Calculated properties

formula  space group  case  theory  remark  result  lab value
orthorhombic MgAl2S4  Cmcm  -  a learned potential, at 300 K with vibrations, on a structure that the potential relaxed and DFT didn't  -  volume at 300 K with vibrations by a learned potential 22.37 Å³ per atom  MgAl2S4 (Pnma): volume = 19.10 Å³/atom (diffraction)
orthorhombic AgGa3As2S2  Pmc2_1  bands: hse06, direction: fastest, kelvin: 300, field: 100, length: 50  ensemble Monte Carlo (on r2SCAN's valleys corrected by HSE06)  -  mean velocity of electrons over their first 50 nm at 100 kV/cm 4.00 10⁷ cm/s; electron mobility along the field by Monte Carlo 2100 cm²/(V s)  -
orthorhombic ScAl2N3  Cmc2_1  -  r2SCAN  -  density 3.39 g/cm³; energy above competing phases 119 meV/atom; cohesive energy 5.96 eV/atom  -
(110)-oriented tetragonal CuAlAs4 surface  P4_1  -  r2SCAN  may be polar  surface energy 0.7 J/m²  -
IrSiSe  P21/c  temperature: 300, grain: 20  Boltzmann equation in r2SCAN  -  mean lattice thermal conductivity at 300 K by the Boltzmann equation in r2SCAN 24.58 W/(m K); lattice thermal conductivity in its worst direction at 300 K by the Boltzmann equation in r2SCAN 21.55 W/(m K); ratio of the best direction's lattice thermal conductivity to the worst's at 300 K by the Boltzmann equation in r2SCAN 1.27; mean width of the phonons, as a share of their frequency, at 300 K by the Boltzmann equation in r2SCAN 0.40 %; share of the lattice thermal conductivity that is tunnelling between modes at 300 K by the Boltzmann equation in r2SCAN 0.32 %; mean lattice thermal conductivity in r2SCAN at 300 K in grains of 20 nm 4.38 W/(m K)  -
CuMgVO4(OH)  P212121  temperature: 300  HSE06  -  share of the heat-carrying phonons' scattering that is by four-phonon collisions at 300 K by the Boltzmann equation in HSE06 11.4 %; free path beyond which half of the heat is carried at 300 K by the Boltzmann equation in HSE06 14.2 nm  -
W4As2Se11  P3  -  TASK  -  computed excess of the least direct gap over the band gap in TASK 0.09 eV  -
rhombohedral DySi3O  R-3m  temperature: 300  r2SCAN+rVV10  -  lattice thermal conductivity in its best direction at 300 K by the Boltzmann equation in r2SCAN 21.67 W/(m K); mean lattice thermal conductivity with one isotope of each element at 300 K by the Boltzmann equation in r2SCAN 16.48 W/(m K); share of the heat-carrying phonons' scattering that is by four-phonon collisions at 300 K by the Boltzmann equation in r2SCAN 5.8 %; free path beyond which half of the heat is carried at 300 K by the Boltzmann equation in r2SCAN 38.4 nm; lattice thermal conductivity along a at 300 K by the Boltzmann equation in r2SCAN 21.67 W/(m K); lattice thermal conductivity along b at 300 K by the Boltzmann equation in r2SCAN 21.67 W/(m K)  -
trigonal AgCrP2S6  P312  -  r2SCAN  -  lead of parallel spins over the best other order 1 meV per magnetic atom  -
(110)-oriented orthorhombic NaFeS2 surface  Pna2_1  -  r2SCAN  -  ionization potential 5.3 eV  -
rhombohedral ordered W0.25Mo0.75Te2  R3m  -  HSE06  -  computed least direct gap 1.45 eV  -
Sc2SeS2  Immm  -  r2SCAN+rVV10  -  shear modulus 39 GPa; Young's modulus 97 GPa  -
monoclinic La2AgAuO6  C2/m  -  r2SCAN  -  density 7.40 g/cm³; energy above competing phases 91 meV/atom; cohesive energy 5.07 eV/atom  -
(110)-oriented orthorhombic WNiB2 surface  Pmma  no spin  r2SCAN  -  surface energy 2.5 J/m²  -
Bi2HfO4S  P4/mmm  -  HSE06  -  computed least direct gap 2.17 eV  -
orthorhombic Mg3BiSb5  I2_12_12_1  -  Boltzmann equation in r2SCAN+rVV10  -  share of the lattice thermal conductivity that is tunnelling between modes at 300 K by the Boltzmann equation in r2SCAN 4.99 %; ratio of the best direction's lattice thermal conductivity to the worst's at 300 K by the Boltzmann equation in r2SCAN 1.85; lattice thermal conductivity in its worst direction at 300 K by the Boltzmann equation in r2SCAN 1.26 W/(m K); mean width of the phonons, as a share of their frequency, at 300 K by the Boltzmann equation in r2SCAN 1.43 %; mean lattice thermal conductivity at 300 K by the Boltzmann equation in r2SCAN 1.78 W/(m K)  -
orthorhombic KCuO2  Cmcm  temperature: 300, mass of: K, mass: 12.0  Boltzmann equation in r2SCAN+U, with K's mass set to 12  -  share of the lattice thermal conductivity that is tunnelling between modes at 300 K by the Boltzmann equation in r2SCAN+U, with one element's mass changed 3.38 %; share of the heat-carrying phonons' scattering that is by four-phonon collisions at 300 K by the Boltzmann equation in r2SCAN+U, with one element's mass changed 15.0 %; free path beyond which half of the heat is carried at 300 K by the Boltzmann equation in r2SCAN+U, with one element's mass changed 16.0 nm; lattice thermal conductivity along a at 300 K by the Boltzmann equation in r2SCAN+U, with one element's mass changed 2.65 W/(m K); lattice thermal conductivity along b at 300 K by the Boltzmann equation in r2SCAN+U, with one element's mass changed 4.10 W/(m K); lattice thermal conductivity along c at 300 K by the Boltzmann equation in r2SCAN+U, with one element's mass changed 17.29 W/(m K)  -
hexagonal YMg9  P-6m2  -  r2SCAN  -  volume 24 Å³ per atom  -
monoclinic Ni3PdSi4  P2_1/m  -  r2SCAN  -  volume 13 Å³ per atom  -
Ta2Ru4ZnSn  Fd-3m  (210) surface  r2SCAN  -  surface energy 2.8 J/m²  -
Mg2SnS4  Cmmm  temperature: 300  r2SCAN+rVV10  -  lattice thermal conductivity in its best direction at 300 K by the Boltzmann equation in r2SCAN 7.93 W/(m K); mean lattice thermal conductivity with one isotope of each element at 300 K by the Boltzmann equation in r2SCAN 5.31 W/(m K); share of the heat-carrying phonons' scattering that is by four-phonon collisions at 300 K by the Boltzmann equation in r2SCAN 5.9 %; free path beyond which half of the heat is carried at 300 K by the Boltzmann equation in r2SCAN 19.6 nm; lattice thermal conductivity along a at 300 K by the Boltzmann equation in r2SCAN 3.85 W/(m K); lattice thermal conductivity along b at 300 K by the Boltzmann equation in r2SCAN 3.83 W/(m K)  -
wurtzite CdSe  P6_3mc  -  r2SCAN  -  formation energy -0.8 eV per atom  formation enthalpy = -34.6 kcal/mol (wurtzite, 298 K)
(110)-oriented tetragonal BaNi2P8 surface  I4/mmm  no spin  r2SCAN  -  surface energy 0.2 J/m²  -
monoclinic LiMg2Si4As7  P2_1  -  LDA  -  net magnetic moment 0.0 μB per atom  -
tetragonal LiCa7Y2BiS4F16  I4mm  -  a fit to the RPA's screening (on r2SCAN's bands)  -  inverse range of the screening 1.27 Å⁻¹  -
Li3P  P63/mmc  -  r2SCAN+rVV10  -  volume 13 Å³ per atom  -
trigonal AgBi5Te2  P-3m1  -  HSE06, intrinsic part, bands filled at 300 K  -  spin Hall conductivity in HSE06 472 ħ/e S/cm; spin Hall conductivity in HSE06 with the spin along its own flow 154 ħ/e S/cm  -
GeSiB39As39  Pmm2  -  HSE06  -  density 5.20 g/cm³; energy above competing phases 39 meV/atom  -
tetragonal Hf3Bi  I-4  -  Meep, on r2SCAN  -  contrast of the mask's dense lines 93.7 %; mask's difference in best focus between two pitches 6.4 nm  -
Mg2HgCdZn2As4  I41cd  (103) surface  r2SCAN  -  surface energy 0.6 J/m²  -
tetragonal MgMnPd  P4/nmm  -  r2SCAN  -  bulk modulus 86 GPa  -
hexagonal IrSCl  P6_3mc  -  vdW-DF-cx  -  density 7.34 g/cm³; energy above competing phases 62 meV/atom  -